Simulation summary

Compound; Space group; Case; experimental value; Functional; Remark; Result
WSnS4; Pmma, #51; -0.5% uniaxial strain along [010]; -; r2SCAN+rVV10; doubtful: it relaxed to a cell whose proportions differ from the given one's by over 8%; "density of states N(E) averaged over approximately E_F ± 0.4 eV 0.290 states/eV per atom; strain energy E_s 0.307 meV/atom; applied uniaxial stress (σ > 0 for tension) -0.730 GPa"
MgAlSe2I; P2/m; -; -; GGA-PBEsol; doubtful; hole effective mass m_h* harmonically averaged over directions 0.708 m_0
tetragonal barium peroxide; -; +0.8% biaxial strain in the (100) plane; "unstrained BaO2 (C11, I4/mmm): a = 3.806, c = 6.841 Å; unstrained BaO2 (tetragonal, I4/mmm): density = 5.43 g/cm³"; GGA-PBEsol; -; "c-axis length 6.807 Å; density ρ 5.793 g/cm3; average nearest-neighbour interatomic distance 1.875 Å; smallest first-neighbour distance of oxygen 1.480 Å; longest O bond length in the first coordination shell 1.480 Å; strain component in the direction normal to (100) -0.614 %"
Cr4OS3I4; Pmm2; -; -; DFT-LDA; -; highest spin moment of any atom 2.861 Bohr magnetons
Ti4SiAl3; Cmmm, #65; -; -; r²SCAN; -; density of states N(E) averaged over approximately E_F ± 0.2 eV 0.679 states/eV per atom
ordered BiOCl0.75Br0.25; Amm2, #38; +1.5% biaxial strain in the (001) plane; -; vdW-DF2; -; electron band mass 0.40 m_0
FeCoB2; Amm2, #38; +4.5% shear strain between [001] and [100]; -; revPBE; -; net magnetic moment μ 0.22 μ_B/atom
CdS (cadmium(II) sulfide); P63/mmc, #194; -; CdS (phase not stated): density = 4.82 g/cm³ (single crystal, hexagonal, class 6mm); r²SCAN; -; "density ρ 5.806 g/cm3; average nearest-neighbour interatomic distance 2.744 Å; unit cell dimension a 3.845 Å; c-axis length 6.454 Å; shortest Cd–X distance (X any atom) 2.744 Å"
Sb2SeTe2; -; sheet, +1.5% biaxial strain in its plane; -; GGA-PBEsol; -; lowest optical phonon frequency at Γ (imaginary shown as negative) 49.56 1/cm
Mg2Cu; P6222, #180; -; Mg2Cu (Fddd): formation enthalpy = -6.95 kcal/mol (298 K); GGA-PBEsol; -; heat of formation -0.09 eV atom⁻¹
GeZnO2; P3m1, #156; -; -; revPBE; -; atomic volume 15.4 Å³ per atom
CsBrF; I4/mmm, #139; +1.5% biaxial strain in the (001) plane; -; GGA-PBEsol; -; "unit cell dimension a 4.343 Å; c-axis length 19.47 Å; density ρ 4.193 g/cm3; average nearest-neighbour interatomic distance 2.559 Å; smallest first-neighbour distance of fluorine 2.406 Å; longest F bond length in the first coordination shell 2.406 Å"
CuS (cupric sulfide); F-43m, #216; -; CuS (P63/mmc): volume = 17.04 Å³/atom (diffraction); r²SCAN; -; atomic volume 17.2 Å³ per atom
In2PAs; Pmn21; +0.5% uniaxial strain along [100]; -; GGA-PBE; -; "strain energy E_s 0.118 meV/atom; applied uniaxial stress (σ > 0 for tension) 0.354 GPa"
ordered Zr0.25Ti0.75O2; C222, #21; +3% uniaxial strain along [001]; -; GGA-PBEsol; -; electron band mass 0.63 m_0
TiSn; P-3m1, #164; -; -; BLYP; -; "density of states N(E) averaged over approximately E_F ± 0.2 eV 1.025 states/eV per atom; ⟨v_F⟩ 2.346 10⁵ m/s; spin polarisation near the Fermi level -29.04 %; highest spin moment of any atom 0.793 Bohr magnetons"